Calculations on SrCuGe (P63/mmc) (+1.6% biaxial strain in the (11-20) plane) with r2SCAN+D3(BJ)-ATM yield a cell volume per atom of 23.5 Å³ per atom.
With PET-OMat-S (machine-learned potential), we obtain for full-Heusler TaFe2Al (Fm-3m) (+2.4% biaxial strain in the (110) plane, other dimensions held) an E_strained − E_unstrained of 22.87 meV/atom and a ⟨σ∥⟩ (tension positive) of 11.17 GPa.
With SevenNet-0+D3(BJ) (machine-learned potential), we obtain for Ag2SnSeSTe (Cc) a formation enthalpy of -0.17 eV atom⁻¹.
With HSE06 hybrid DFT, we obtain for ZrTa3Ga2 (Fmm2) a cell volume per atom of 17.5 Å³ per atom.
Calculations on TiW2N3 (R32) with r2SCAN meta-GGA yield a formation enthalpy of -0.90 eV atom⁻¹.
Calculations on intermetallic BaAu2Sn2 (I4/mmm) with r2SCAN meta-GGA yield a cell volume per atom of 26.5 Å³ per atom. In experiments on BaAu2Sn2 (P4/nmm), the volume is 25.76 Å³/atom (273 K, diffraction).
Calculations on delafossite AgInO2 (R-3m) (+1.2% uniaxial strain along [1-100]) with r2SCAN meta-GGA yield a cell volume per atom of 14.8 Å³ per atom. Experimentally, unstrained AgInO2 (R-3m) has a volume of 14.63 Å³/atom (diffraction).
Calculations on Ga2AsSb (Pmn21) with HISS+SOC yield a calculated Eg of 0.90 eV. Experimentally, GaAs0.5Sb0.5 (alloy, F-43m) has a band gap of 0.81 eV.
Calculations on tin lead silicide (Sn2Pb3Si3) (R3m) with HSE06 hybrid DFT yield a formation enthalpy of 0.31 eV atom⁻¹.
With BEEF-vdW, we obtain for Co2NiAl (P4/mmm) an electronic density of states near the Fermi level (within about 0.2 eV) of 1.176 states/eV per atom, a Fermi-surface average of vF of 1.807 10⁵ m/s, a spin polarization around the Fermi energy of -79.65 % and a highest spin magnetic moment among all atomic sites of 1.418 Bohr magnetons.
Calculations on intermetallic Co3GaAl2 (P4/mmm) with MACE-MPA-0 (machine-learned potential) yield a formation enthalpy of -0.50 eV atom⁻¹.
Calculations on lithium aluminum phosphide (Li3AlP2) (Ibam) with r2SCAN+SOC yield a cell volume per atom of 16.4 Å³ per atom.
With revTPSS, we obtain for lanthanum yttrium sulfide (LaYS3) (Cmcm) (remark: doubtful: it includes the strain energy of another functional's geometry) a formation enthalpy of -2.25 eV atom⁻¹.
With PBEsol on HSE06 bands with spin–orbit coupling, we obtain for intermetallic ZrAuAl (F-43m) an electron mobility (directional average, 300 K) of 459.9 cm²/(V s) and an orientation-averaged mobility of holes at 300 K of 759.8 cm²/(V s).
Calculations on intermetallic TaNbCo3Ni (R3m) with DFT-LDA yield a cell volume per atom of 12.0 Å³ per atom.
Calculations on intermetallic Ta2NbAu (P4/mmm) with GGA-PBEsol yield an electronic density of states near the Fermi level (within about 0.4 eV) of 0.861 states/eV per atom.